Simulation summary

Task: estimate the r2SCAN result for NiGe₂ (space group Cmce).
Answer: ρ 7.62 g/cc, decomposition energy (negative if stable) 89 meV/atom, E_coh 4.22 eV atom⁻¹ and density of states at the Fermi energy 0.37 per eV per atom

Q: What does r2SCAN give for rock-salt ZrN (space group Fm-3m)?
A: The ρ_ph(300 K) along the best-conducting direction (r2SCAN) is 14.45 μΩ cm.

Task: estimate the r2SCAN+rVV10 result for Sr₂SiP₄ (space group I-42d).
Answer: ΔE_f -0.91 eV atom⁻¹

As measured, SnF2 (monoclinic, C2/c) has a formation enthalpy of -649 kJ/mol.
Task: estimate the r2SCAN result for SnF₂ (space group P42₁2).
Answer: ΔE_f -2.33 eV atom⁻¹

Task: estimate the r2SCAN+rVV10, for one domain at 0 K result for ZnCu₂Cl₄ (space group I-42m).
Answer: magnitude of the longitudinal piezoelectric coefficient d_33 along c 0.0 pC/N

When InPS4 (I-4) is measured, the band gap is 3.44 eV.
Q: What does optB86b-vdW give for InPS4 (space group Cmcm)?
A: The computed band gap E_g is 1.20 eV.

Task: estimate the r2SCAN result for AlVB₄ (space group Pmmm).
Answer: V/N 8.1 Å^3/atom

Q: What does vdW-DF-cx give for NbSCl (space group P6₃mc)?
A: The E_exfol is 26.4 meV Å⁻².

Task: estimate the r2SCAN+rVV10 result for Zr3PdN (space group I4/mcm).
Answer: ΔE_f -1.11 eV atom⁻¹

As measured, PdCoO2 (R-3m) has a plasma energy of 0.285 eV (single crystal, along c, 295 K, polarized reflectance).
Q: What does PBEsol give for delafossite PdCoO₂?
A: The ratio of the resistivity along the least conductive direction to that along the most conductive is 233.21, the lowest principal resistivity ρ_min at 300 K (phonon scattering only) is 3.01 μΩ cm, the electron momentum relaxation time at 300 K (Drude model) is 83.7 fs, the ħω_p (PBEsol) is 3.60 eV, the ρ_ph(77 K) from Ziman's resistivity formula is 0.60 μΩ cm and the temperature coefficient of the phonon-limited resistivity at 300 K is 0.38 % per K.

Q: What does r2SCAN, from the optical spectrum give for Al₂PdMg (space group Cmcm)?
A: The conduction-electron plasma energy is 6.06 eV.

Q: What does r2SCAN+rVV10 give for SnAcTlCl₆ (space group P3)?
A: The magnetic moment is 0.00 μB/atom.

Q: What does r2SCAN give for Ba2HfSnO6 (space group Fm-3m)?
A: The ρ is 7.75 g/cc, the decomposition energy (negative if stable) is -8 meV/atom and the E_coh is 6.15 eV atom⁻¹.

Task: estimate the PBEsol, harmonic result for Pd₂PaGe₂ (space group I4/mmm) (element: Ge).
Answer: DFT-PBEsol per-axis ⟨u²⟩^(1/2) of Ge at T = 298 K 0.097 Å

Task: estimate the r2SCAN, harmonic result for half-Heusler RuTaSb (element: Sb).
Answer: r2SCAN frequency of the lowest optical mode at Γ (negative values denote imaginary frequencies) 162 cm⁻¹, highest optical phonon frequency at the Gamma point calculated with r2SCAN without LO/TO splitting 233 cm⁻¹, lowest r2SCAN vibrational frequency among modes that double the unit cell (negative for an imaginary mode) 104 cm⁻¹, most negative vibrational frequency with the r2SCAN meta-GGA (0 if all frequencies are real) 0 cm⁻¹, phonon cutoff frequency from r2SCAN 292 cm⁻¹ and phonon DOS centroid (r2SCAN) 170 cm⁻¹

Q: What does Boltzmann equation in PET-MAD, on a structure that the potential relaxed and DFT didn't give for CaHgF4 (space group Pmmn) (temperature: 300)?
A: The average phonon thermal conductivity at 300 K from Boltzmann transport with an ML potential is 2.29 W/mK, the BTE-calculated κ_latt in the direction of easiest heat flow at 300 K (ML interatomic potential) is 2.59 W/mK, the min. principal κ_L (300 K, BTE, MLIP) is 1.91 W/mK, the anisotropy factor κ_lat(max)/κ_lat(min) at T = 300 K from the BTE with MLIP force constants is 1.36, the average lattice thermal conductivity without isotope scattering at 300 K from the Boltzmann transport equation with a machine-learned interatomic potential is 2.30 W/mK and the mean ratio of phonon linewidth to phonon frequency at 300 K from the Boltzmann equation with MLIP force constants is 7.4 %.

Task: estimate the rev-vdW-DF2 result for CuAsTe (space group P2₁/c).
Answer: ΔE_f 0.01 eV atom⁻¹

Q: What does r2SCAN give for InGa (space group P4/mmm) (no spin)?
A: The ρ is 6.92 g/cc, the E_coh is 2.51 eV atom⁻¹ and the density of states at the Fermi energy is 0.395 per eV per atom.

Task: estimate the r2SCAN result for AlNaF₄ (space group P2₁/c) (remark: without LO-TO splitting).
Answer: ω_max(Γ) 727 cm⁻¹

Experimentally, PdTa2S6 (C2/m) has a volume of 19.25 Å³/atom (diffraction).
Task: estimate the optB86b-vdW result for PdTa₂S₆ (space group C2/m).
Answer: V/N 19.4 Å^3/atom

Q: What does r2SCAN give for Os₇Mo₂C (space group P-6m2)?
A: The TD-DFT optical penetration depth δ_p at λ = 30.4 nm is 15.1 nm, the TD-DFT optical penetration depth δ_p at λ = 58.4 nm is 3.8 nm, the R(30.4 nm) from TDDFT is 1.39 % and the R(58.4 nm) from TDDFT is 41.6 %.

Task: estimate the r2SCAN+D4 result for LuHS (space group P4/nmm).
Answer: ΔE_f -1.66 eV atom⁻¹

Q: What does r2SCAN+rVV10 give for NaNbO3 (space group R3c)?
A: The d_h is 12.5 pC/N, the lowest eigenvalue of the piezoelectric strain tensor d_3jk (field along polar axis 3) is -1.4 pC/N, the largest shear component of the piezoelectric tensor d_ij is 146.1 pC/N and the highest piezoelectric coupling k² for thickness-shear vibration is 59.2 %.

Q: What does r2SCAN give for ReTi₃C₄ (space group R-3m)?
A: The ρ is 7.79 g/cc, the E_coh is 7.12 eV atom⁻¹ and the density of states at the Fermi energy is 0.38 per eV per atom.